Computed values

stannite Ag2ZnSiS4 was studied in r2SCAN+D3(BJ)-ATM (remark: without LO-TO splitting), where its highest-frequency Γ mode without LO–TO splitting equals 516 cm^-1. In3Ga in Pm-3m was studied in DFT-LDA (remark: without LO-TO splitting), where its highest-frequency Γ mode without LO–TO splitting equals 126 cm^-1. fluorite-type SrF2 (+3% shear strain between [001] and [110]) was studied in DFT (PBEsol) (remark: without LO-TO splitting), where its highest-frequency Γ mode without LO–TO splitting equals 289 cm^-1. Experimentally, unstrained SrF2 (fluorite, Fm-3m) has a highest zone-centre phonon of 383 cm⁻¹ (300 K). BeHgGeS4 in I-4 (on the lattice of BeHgGeSe4) was studied in hybrid DFT (HSE06) (remark: without LO-TO splitting), where its highest-frequency Γ mode without LO–TO splitting equals 455 cm^-1. Within hybrid DFT (HSE06), LaPdZnGe2 in I-4m2 (+2% biaxial strain in the (110) plane, other dimensions held) (remark: without LO-TO splitting) is found to have a highest-frequency Γ mode without LO–TO splitting of 211 cm^-1. Within DFT (PBEsol), TlTaF6 in Fm-3m (remark: without LO-TO splitting) is found to have a highest-frequency Γ mode without LO–TO splitting of 682 cm^-1. Within DFT (r2SCAN), CsRb2InI6 in R3 (remark: without LO-TO splitting) is found to have a highest-frequency Γ mode without LO–TO splitting of 127 cm^-1. Within DFT (PBEsol), Sr2Ca2Ru4SiGe3 in I4mm (+2.4% biaxial strain in the (001) plane, other dimensions held) (remark: without LO-TO splitting) is found to have a highest-frequency Γ mode without LO–TO splitting of 349 cm^-1. Within hybrid DFT (HSE06), PbMnF6 in R-3m (remark: without LO-TO splitting) is found to have a highest-frequency Γ mode without LO–TO splitting of 625 cm^-1. Ge3Si in P-4m2 was studied in DFT (PBEsol) (remark: without LO-TO splitting), where its highest-frequency Γ mode without LO–TO splitting equals 395 cm^-1. Within DFT (PBEsol), GaAl5N6 in P31m (remark: without LO-TO splitting) is found to have a highest-frequency Γ mode without LO–TO splitting of 723 cm^-1. Li3AgCl4 in I-42m was studied in hybrid DFT (HSE06) (remark: without LO-TO splitting), where its highest-frequency Γ mode without LO–TO splitting equals 364 cm^-1. gamma-InSe in R3m (-1.2% biaxial strain in the (0001) plane) was studied in PET-OMat-S+D3(BJ) (machine-learned potential) (remark: without LO-TO splitting), where its highest-frequency Γ mode without LO–TO splitting equals 226 cm^-1. When unstrained InSe (gamma (layered), R3m) is measured, the highest zone-centre phonon is 227 cm⁻¹ (Raman). Within hybrid DFT (HSE06), NbAg4 in I4/m (remark: without LO-TO splitting) is found to have a highest-frequency Γ mode without LO–TO splitting of 179 cm^-1. V5Fe in Cmmm was studied in DFT (r2SCAN) (remark: without LO-TO splitting), where its highest-frequency Γ mode without LO–TO splitting equals 319 cm^-1. N2S3O2 in C2/c (at 8 GPa) was studied in PET-OMat-S+D3(BJ) (machine-learned potential) (remark: without LO-TO splitting), where its highest-frequency Γ mode without LO–TO splitting equals 1111 cm^-1. LaCuSe2 in R-3m was studied in DFT-LDA (remark: without LO-TO splitting), where its highest-frequency Γ mode without LO–TO splitting equals 341 cm^-1. Within DFT (r2SCAN), CoPt5 in P4/mmm (remark: without LO-TO splitting) is found to have a highest-frequency Γ mode without LO–TO splitting of 243 cm^-1. Within hybrid DFT (HSE06), Hf2ZrLiN in P4/mmm (remark: without LO-TO splitting) is found to have a highest-frequency Γ mode without LO–TO splitting of 580 cm^-1. Within hybrid DFT (HSE06), VNi in P2_1/m (+1.6% uniaxial strain along [010]) (remark: without LO-TO splitting) is found to have a highest-frequency Γ mode without LO–TO splitting of 295 cm^-1. MgAg2SnS4 in P-42m (-1% biaxial strain in the (001) plane) was studied in PET-OMat-S (machine-learned potential) (remark: without LO-TO splitting), where its highest-frequency Γ mode without LO–TO splitting equals 333 cm^-1. Within DFT (r2SCAN), Mg4ZnCd3Hg4 in P-43m (on the lattice of Mg4ZnCd3In4) (remark: without LO-TO splitting) is found to have a highest-frequency Γ mode without LO–TO splitting of 204 cm^-1. Within DFT (PBEsol), ScInN2 in P4/nmm (remark: without LO-TO splitting) is found to have a highest-frequency Γ mode without LO–TO splitting of 588 cm^-1. Sr3InO in Pm-3m was studied in DFT (PBEsol) (remark: without LO-TO splitting), where its highest-frequency Γ mode without LO–TO splitting equals 220 cm^-1. Within rVV10, HfSeTe in C2/m (remark: without LO-TO splitting) is found to have a highest-frequency Γ mode without LO–TO splitting of 193 cm^-1. Within PET-OMat-S (machine-learned potential), HfTiGe4 in Amm2 (remark: without LO-TO splitting) is found to have a highest-frequency Γ mode without LO–TO splitting of 243 cm^-1. Within DFT (r2SCAN), Ta3Ru4Cu in Pmmm (+1.5% uniaxial strain along [001]) (remark: without LO-TO splitting) is found to have a highest-frequency Γ mode without LO–TO splitting of 231 cm^-1. hexagonal-diamond Ge in P63/mmc (+2% uniaxial strain along [1-100], other dimensions held) was studied in GFN1-xTB (tight binding) (remark: without LO-TO splitting), where its highest-frequency Γ mode without LO–TO splitting equals 224 cm^-1. As measured, unstrained Ge (4-layer polytype, P63/mmc) has a highest zone-centre phonon of 299 cm⁻¹ (powder, Raman). L12 TiPt3 in Pm-3m (at 8 GPa) was studied in DFT (PBEsol) (remark: without LO-TO splitting), where its highest-frequency Γ mode without LO–TO splitting equals 196 cm^-1. Within SevenNet-l3i5 (machine-learned potential), Pd3CuNi2In6 in R-3 (remark: without LO-TO splitting) is found to have a highest-frequency Γ mode without LO–TO splitting of 204 cm^-1. HfAs2 in P4/nmm was studied in DFT (PBEsol) (remark: without LO-TO splitting), where its highest-frequency Γ mode without LO–TO splitting equals 230 cm^-1. Within DFT (r2SCAN), CoBi2O6 in P-31m (remark: without LO-TO splitting) is found to have a highest-frequency Γ mode without LO–TO splitting of 510 cm^-1.